Calculated properties

We ran PBEsol+D3(BJ) on LaAgSeTe (space group P21/c, #14) (remark: without LO-TO splitting) and found that its highest Γ-point phonon frequency is 194 cm-1.
We ran SevenNet-l3i5 (machine-learned potential) on Ta2Nb2TiN5 (space group C2/m, #12) (remark: without LO-TO splitting) and found that its highest Γ-point phonon frequency is 540 cm-1.
When Ga2AlNAs2 (space group Imm2, #44) is calculated with PBE+D4 (remark: without LO-TO splitting), the highest Γ-point phonon frequency is 484 cm-1.
When Mg3HgO4 (space group Cmmm) is calculated with PBE+D3(BJ) (remark: without LO-TO splitting), the highest Γ-point phonon frequency is 567 cm-1.
We ran PBE on rock salt indium mononitride (remark: without LO-TO splitting) and found that its highest Γ-point phonon frequency is 251 cm-1. When InN (F-43m) is measured, the highest zone-centre phonon is 457 cm⁻¹ (film, Raman scattering).
We ran GFN1-xTB (tight binding) on PbSi7 (space group Amm2, #38) (remark: without LO-TO splitting) and found that its highest Γ-point phonon frequency is 441 cm-1.
We ran BLYP on LiAg2Al (space group P4/mmm, #123) (+1.5% biaxial strain in the (001) plane, other dimensions held) (remark: without LO-TO splitting) and found that its highest Γ-point phonon frequency is 301 cm-1.
When TaMoCuAl5 (space group P4/mmm) is calculated with PBEsol (remark: without LO-TO splitting), the highest Γ-point phonon frequency is 372 cm-1.
We ran MACE-MPA-0 (machine-learned potential) on beta-nickel monoaluminide (+3.6% uniaxial strain along [001], other dimensions held) (remark: without LO-TO splitting) and found that its highest Γ-point phonon frequency is 253 cm-1.
We ran MACE-MPA-0 (machine-learned potential) on Cu3O2Se (space group P-6m2, #187) (remark: without LO-TO splitting) and found that its highest Γ-point phonon frequency is 429 cm-1.
When Ba2ZrTaO6 (space group P4/mmm) is calculated with SevenNet-0 (machine-learned potential) (remark: without LO-TO splitting), the highest Γ-point phonon frequency is 563 cm-1.
We ran PBE on CaY (space group Pm-3m, #221) (-3% uniaxial strain along [110]) (remark: without LO-TO splitting) and found that its highest Γ-point phonon frequency is 178 cm-1.
When shcherbinaite (divanadium pentoxide) (at 2 GPa) is calculated with PBE+D3(BJ) (remark: without LO-TO splitting), the highest Γ-point phonon frequency is 1023 cm-1. Experiment gives V2O5 (Pmmn) at ambient pressure a highest zone-centre phonon of 992 cm⁻¹ (Raman spectroscopy).
When ZrSiC2 (space group P3m1) is calculated with SevenNet-0 (machine-learned potential) (remark: without LO-TO splitting), the highest Γ-point phonon frequency is 816 cm-1.
When a freestanding sheet of TaSnTe4 (+3% biaxial strain in its plane) is calculated with PET-OMAD-S (machine-learned potential) (remark: without LO-TO splitting), the highest Γ-point phonon frequency is 172 cm-1.
We ran PBE on B2 rubidium iodide (+2% biaxial strain in the (001) plane, other dimensions held) (remark: without LO-TO splitting) and found that its highest Γ-point phonon frequency is 41 cm-1. Measurements on RbI (Fm-3m) find a highest zone-centre phonon of 76 cm⁻¹ (film, far-infrared transmission).
We ran PBE on CuPt-type InGaP2 (-2% biaxial strain in the (0001) plane) (remark: without LO-TO splitting) and found that its highest Γ-point phonon frequency is 345 cm-1. Measurements on unstrained InGaP2 (alloy, F-43m) find a highest zone-centre phonon of 372 cm⁻¹ (infrared transmission).
When NiAs-type PtSb (space group P63/mmc) (-2% biaxial strain in the (11-20) plane) is calculated with PBE (remark: without LO-TO splitting), the highest Γ-point phonon frequency is 196 cm-1.
We ran PBE+D3 on β-GaS (space group P63/mmc) (-1.5% biaxial strain in the (0001) plane) (remark: without LO-TO splitting) and found that its highest Γ-point phonon frequency is 376 cm-1. Measurements on unstrained GaS (layered hexagonal, P63/mmc) find a highest zone-centre phonon of 359 cm⁻¹ (Raman spectroscopy).
When hafnium germanate (HfGeO4) (space group P21/c, #14) is calculated with PBE (remark: without LO-TO splitting), the highest Γ-point phonon frequency is 773 cm-1.
When HfZrTi2Si8 (space group Cm, #8) is calculated with PET-OMAD-S (machine-learned potential) (remark: without LO-TO splitting), the highest Γ-point phonon frequency is 445 cm-1.
When rutile nickelous fluoride (+1.6% biaxial strain in the (001) plane) is calculated with MACE-MPA-0 (machine-learned potential) (remark: without LO-TO splitting), the highest Γ-point phonon frequency is 458 cm-1.
When InAlSb2 (space group P3m1, #156) (on the lattice of GaAlSb2) is calculated with PET-OMat-S (machine-learned potential) (remark: without LO-TO splitting), the highest Γ-point phonon frequency is 326 cm-1.
We ran PBEsol on Al3P2As (space group P3m1, #156) (-0.8% biaxial strain in the (0001) plane) (remark: without LO-TO splitting) and found that its highest Γ-point phonon frequency is 437 cm-1.